Calculated properties

At the r2SCAN level, MoN6Ti5 (C2/m) shows a bulk elastic modulus of 307 GPa.
At the r²SCAN+rVV10 level, Cu8Hg4Se8Si3TcTe8 (C2) shows a shear modulus of elasticity of 23 GPa and an elastic modulus of 61 GPa.
At the r2SCAN level, Ca2HfO4(101) surface (Pbam) shows a surface energy of 1.25 J/m^2.
At the HSE06 level, VB2O4 (C2/c) shows an average volume per atom of 8.0 Å3/atom.
At the r2SCAN level, the (10-12) surface of Ti2CuN (P63/mmc) shows a vacuum work function of 3.47 eV.
At the r²SCAN+rVV10 level, LaCO (C2/m) shows a formation energy of -2.15 eV atom⁻¹. In the lab, it shows a formation enthalpy of -1339 kJ/mol for La2O2C2 (CO equilibrium pressure over La2O3 + C).
At the r2SCAN level, Pd6Se (Pnma) shows an average volume per atom of 15.9 Å3/atom.
According to r²SCAN+rVV10, Ba3O6Y2 (Cmce) has an average volume per atom of 18.5 Å3/atom.
According to r2SCAN, Rh3Ru4 (P-3m1) has a formation energy of 0.00 eV atom⁻¹.
According to LDA, Hf4N8Zr3 (C2/m) has a shear modulus of elasticity of 181 GPa and an elastic modulus of 440 GPa.
At the r2SCAN level, GeS3Tl2 (P-1) shows a formation energy of -0.51 eV atom⁻¹.
According to r2SCAN, hexagonal H3O3Tb(10-10) surface (P63/m) has a surface energy of 0.39 J/m^2.
According to r2SCAN, Bi4La2Ni (P-4m2) has a shear modulus of elasticity of 30 GPa and an elastic modulus of 77 GPa.
According to HSE06, Ca3Y2Si3O12 (Pnma) has a theoretical VBM–CBM gap of 6.80 eV.
According to r2SCAN, BaIn2Ir(010) surface (Cmcm) has a surface energy of 0.65 J/m^2.
At the PBEsol level, C49 TiSi2 (Cmcm) shows an average volume per atom of 13.9 Å3/atom. Measurements on TiSi2 (Fddd) find a volume of 14.14 Å³/atom (diffraction).
At the r2SCAN level, Ga5LaNi2(101) surface (Immm) (spin-paired calculation) shows a surface energy of 1.25 J/m^2.
At the r²SCAN+U level, CoMg2O8Ta2 (C2/c) shows a ρ_calc of 6.18 g/cm^3 and an energy above the convex hull of competing phases of 44 meV atom⁻¹.
At the r²SCAN+U level, SrW4O12 (Im-3m) shows a net magnetic moment μ of 0.03 μB/atom.
At the HSE06 level, CdMgTe4Zn2 (I-4) shows a theoretical direct band gap of 2.23 eV.
According to r²SCAN+rVV10, HfK4Se4 (P42/nmc) has an average volume per atom of 34.0 Å3/atom.
At the r²SCAN+rVV10 level, Ba4N4Zr (P-1) shows a ρ_calc of 5.80 g/cm^3 and an atomization energy per atom of 4.86 eV atom⁻¹.
According to G0W0 from r²SCAN, ordered MgSe0.5S0.5 (P-4m2) (start: r²SCAN) has a minimum direct gap from r²SCAN-based G₀W₀ of 4.88 eV and a ΔEg (direct minus fundamental, G0W0 from r²SCAN) of 0.00 eV.
At the r2SCAN level, Bi4O7 (P-1) shows a ρ_calc of 9.15 g/cm^3, an energy above the convex hull of competing phases of -13 meV atom⁻¹ and an atomization energy per atom of 3.83 eV atom⁻¹.
According to r²SCAN+rVV10, against HSE06's band edges, Fe in an interstitial position in ZB AsIn has a trap depth of the deepest defect level, relative to the nearest band edge of 0.02 eV.
At the r²SCAN+rVV10 level, Cu2GeS2Te2Zn (C2) shows a formation energy of -0.35 eV atom⁻¹.
According to r2SCAN, LaN3W (R3c) has a ρ_calc of 9.34 g/cm^3, an energy above the convex hull of competing phases of -93 meV atom⁻¹ and an atomization energy per atom of 6.47 eV atom⁻¹.
According to r2SCAN, the (310) surface of Mn3SnC (Pm-3m) has a vacuum work function of 4.16 eV.
At the r²SCAN+U with independent particles and HSE06's gap level, monoclinic Gd2MoO6 (gap: HSE06, wavelength: 589, thickness: 500) shows a spread of the absorption onset energy E_onset between polarisations of 0.08 eV, an abs. coeff. (589 nm) of 0.00 per μm, a theoretical maximum solar cell efficiency for a film 500 nm thick of 0.3 %, a high-frequency dielectric constant ε∞ in the independent-particle approximation of 4.66 and an Abbe number Vd of 24.5.
At the r²SCAN+rVV10 level, Cu2HgSe2SnTe2 (C2) shows an average volume per atom of 26.9 Å3/atom.
According to HSE06, O12S3Y2 (R-3c) has a theoretical VBM–CBM gap of 7.78 eV.
According to r2SCAN, Co3Fe2Mn (P-3m1) has a formation energy of -0.23 eV atom⁻¹.